First-principles data

When rhombohedral CSc2Se in R3m, no. 160 is calculated with PBE, the cell parameter a is 3.791 Å and the c-axis length is 20.64 Å.
When In in Im-3m is calculated with WC (remark: doubtful), the electronic density of states near the Fermi level (within about 0.4 eV) is 0.512 states/eV per atom.
We ran PBE on the (10-10) surface of Hf2CrN3 in P-3m1 (8.2 Å film) and found that its theoretical bandgap is 0.00 eV.
We ran PBE on a (111) slab of K (potassium) (with a thickness of about 12 Å) and found that its cell parameter a is 7.465 Å, its nearest-neighbor distance averaged over all atoms is 4.443 Å and its thickness between the outermost atoms is 10.32 Å.
When an atomically thin sheet of trigonal MoSTe in P3m1, no. 156 (1-layer slab) is calculated with r²SCAN+rVV10 (remark: doubtful), the electron affinity (EA) is 4.83 eV.
In experiments on LiAlO2 (P41212), the formation enthalpy is -1190 kJ/mol (298 K, Kubaschewski's thermochemical tables). We ran PBEsol+D3 on LiAlO2 in P41212 (remark: doubtful: it includes the strain energy of another functional's geometry) and found that its E_f is -2.80 eV atom⁻¹.
We ran LDA on the (11-20) facet of hexagonal CSTl2V in P-6m2, no. 187 (t_film = 3.5 Å) and found that its magnetic moment per atom is 0.20 μ_B/atom.
When trigonal C2SiZr in P3m1, no. 156 is calculated with r²SCAN, the cell parameter a is 3.334 Å and the c-axis length is 11.09 Å.
When monoclinic ordered Sn0.5Ge0.5Te in Cm, no. 8 is calculated with r²SCAN, the cell parameter a is 7.885 Å, the b-axis lattice constant is 4.333 Å, the c-axis length is 7.521 Å, the density is 6.086 g cm⁻³, the nearest-neighbor distance averaged over all atoms is 2.880 Å and the Te–neighbour distance averaged over the 6 closest atoms is 3.139 Å.
We ran HSE06@PBE on the (11-20) facet of rhombohedral CdPbSSe in R3m, no. 160 (t_film = 6.2 Å) and found that its electron affinity (EA) is 2.97 eV.
When a (010) slab of InN3ScY (thickness ≈ 7 Å, indices referred to the ordered cell, Al substituted for the outermost Y) is calculated with HSE06, the theoretical bandgap is 1.70 eV.
We ran PET-OMat-S+D3(BJ) (machine-learned potential) on the (0 1 0) facet of orthorhombic CaZrS3 (calcium zirconium sulfide) in Pnma, no. 62 (t_film = 7.4 Å) and found that its specific surface energy is 0.89 J/m^2.
We ran PBEsol on the (11-20) facet of hexagonal MoRu in P-6m2, no. 187 (t_film = 9.6 Å) and found that its electronic density of states near the Fermi level (within about 0.2 eV) is 1.027 states/eV per atom.
When the (0 1 0) facet of orthorhombic Hg2Te3Zn in Imm2, no. 44 (t_film = 20.6 Å) is calculated with PBE, the electron affinity (EA) is 4.68 eV.
We ran PBE on the (010) surface of ScVGe2Si2 in Amm2 (5.4 Å film) and found that its electronic density of states near the Fermi level (within about 0.2 eV) is 0.766 states/eV per atom.
We ran PBE on a neutral Si vacancy (site 4 of 5) in GeSi5N8 in Pm (28-atom cell) and found that its net spin magnetization integrated over the cell is 4 Bohr magnetons.
When a sheet of ZrSnS4 in P2/m (2 layers) is calculated with LDA, the ionization energy is 6.71 eV.
When ScS (Fm-3m) is measured, the formation enthalpy is -413 kJ/mol (powder, 298 K, mass-loss Knudsen effusion). We ran r²SCAN on rocksalt scandium monosulfide and found that its E_f is -2.11 eV atom⁻¹.
We ran r²SCAN on trigonal CoSe (cobalt(II) selenide) in P-3m1, no. 164 and found that its electronic density of states near the Fermi level (within about 0.4 eV) is 0.760 states/eV per atom.
When an atomically thin sheet of monoclinic In6SSe4Te in Cm, no. 8 (1-layer slab) is calculated with PBE+D3(BJ), the theoretical bandgap is 1.53 eV.
We ran PBE+D3(BJ) on monoclinic S5Se in C2, no. 5 and found that its E_f is -0.06 eV atom⁻¹.
We ran PBEsol on the (11-20) surface of TaMoC2 in P-6m2 (5.9 Å film) and found that its nearest-neighbor distance averaged over all atoms is 2.074 Å, its separation of the film's two opposite outermost atomic planes is 4.321 Å and its shortest nearest-neighbor distance is 1.990 Å.
We ran PBEsol on Va_Al^× in cubic ordered Sc0.25Al0.75N in Pm-3m, no. 221 (32-atom cell, chemical potentials of the pure elements) and found that its formation energy is 6.91 eV.
When YMn6Sn3SiGe2 in P-6m2 is calculated with PW91, the electronic density of states near the Fermi level (within about 0.4 eV) is 0.546 states/eV per atom, the DOS spin polarization near EF is -6.64 % and the maximum spin magnetic moment on a single atom is 2.139 Bohr magnetons.
When H_i^× in cubic Li (lithium) in Im-3m, no. 229 (54-atom host supercell) is calculated with PBEsol, the electronic density of states near the Fermi level (within about 0.4 eV) is 0.465 states/eV per atom.
When Pb_Sr in tetragonal strontium hafnate (on 1 of 8 sublattice sites) is calculated with PBEsol (remark: doubtful: it includes the strain energy of another functional's geometry), the substitution energy is 4.15 eV.
We ran LDA on Va_Cd^× in trigonal CdHgSSe in P3m1, no. 156 (36-atom host supercell) and found that its avg. 1NN radial relaxation around the defect (+ outward, − inward) is -0.172 Å and its largest displacement of a host atom is 0.329 Å.
We ran PBE on the (1 1 0) facet of tetragonal N5Sc3Y2 in I4/mmm, no. 139 (t_film = 4.7 Å) and found that its nearest-neighbor distance averaged over all atoms is 2.180 Å, its separation of the film's two opposite outermost atomic planes is 2.393 Å and its shortest nearest-neighbor distance is 2.090 Å.
We ran EAM (force field) on orthorhombic CoNiPt2 in Pmmm, no. 47 and found that its wavenumber of the lowest-lying optical phonon at the Brillouin zone centre (negative if imaginary) is 72.94 1/cm.
We ran PBE on the (0 1 0) facet of monoclinic C3Ge2Si6Sn in Cm, no. 8 (t_film = 16.2 Å) and found that its specific surface energy is 1.16 J/m^2.
When ScZnAlO4 in R3m is calculated with rigid-ion Morse (force field), the atomic volume is 11.6 Å^3/atom.
When monoclinic GaIn2N6Sc3 in P2/m, no. 10 is calculated with PBE (remark: doubtful: it includes the strain energy of another functional's geometry), the ΔH_mix relative to ScInN2 (P2/m) and ScGaN2 (P2/m) is 22.04 meV per atom.